Simulation summary

## wurtzite CdSe
vdW-DF results
V/N: 31.0 Å³ per atom
experiment: volume = 28.05 Å³/atom (diffraction)

## CdCu2GeS2Te2 in Fmm2, no. 42
SevenNet-l3i5 (machine-learned potential) results
V/N: 24.7 Å³ per atom

## GaAlAsSb in R3m, -3% biaxial strain in the (0001) plane
optB88-vdW results
V/N: 26.3 Å³ per atom

## AsNb2P2Ta in Imm2, no. 44
r2SCAN results
V/N: 16.4 Å³ per atom

## Cd3ZnSe4 in R3m
mBEEF results
V/N: 27.7 Å³ per atom

## Ag3Bi2O6Tl in C2/m, no. 12
PBEsol results
V/N: 17.4 Å³ per atom

## Pb3SSe2 in I4/mmm, no. 139
PET-MAD-S 1.6 (machine-learned potential) results
V/N: 28.6 Å³ per atom

## Mn5HgS2Te4 in P3m1
HSE06 results
remark: not the ground state
V/N: 29.7 Å³ per atom

## Al2COSc6 in Fm-3m, no. 225
SevenNet-0 (machine-learned potential) results
V/N: 17.7 Å³ per atom

## BiLaLi2Te4 in P2/m, no. 10
AM05 results
V/N: 29.8 Å³ per atom

## Ge2Zr in P2_1/m, no. 11
HISS+SOC results
V/N: 17.9 Å³ per atom
experiment: Ge2Zr (Cmcm): volume = 17.78 Å³/atom (diffraction)

## AsIn5Sb4 in R3m, no. 160
SG4 results
V/N: 33.2 Å³ per atom

## CCaInY2 in P4/mmm, no. 123
LDA results
V/N: 22.8 Å³ per atom

## As2GaIn in Pmc2_1, no. 26
PET-MAD-S 1.6 (machine-learned potential) results
V/N: 25.6 Å³ per atom

## InAl7N5P3 in Pm
r²SCAN+D3(BJ) results
V/N: 14.1 Å³ per atom

## Sc3In2N5 in C2/m
PET-MAD-S 1.6 (machine-learned potential) results
V/N: 11.8 Å³ per atom

## normal spinel Mg2O4Sn
HSE06 results
V/N: 11.2 Å³ per atom

## AgInS2 in Pmn21
MS0 results
V/N: 25.3 Å³ per atom
experiment: AgInS2 (R-3m): volume = 19.76 Å³/atom (diffraction)

## C2BiSbO6 in R3m
HSE06+D3 results
V/N: 13.5 Å³ per atom

## Mg3CaO4 in Pmmm
r2SCAN results
V/N: 10.5 Å³ per atom

## GaAl3N4 in Cm, -0.5% biaxial strain in the (001) plane
PET-OMAD-S (machine-learned potential) results
V/N: 10.6 Å³ per atom

## CrB-type ScSi in Cmcm, -3% uniaxial strain along [010]
PBEsol results
V/N: 17.3 Å³ per atom

## LuSc3Hf2C4 in C2
PBEsol results
V/N: 15.3 Å³ per atom

## C2Ge3Pb3 in R3m, no. 160
BEEF-vdW results
V/N: 22.8 Å³ per atom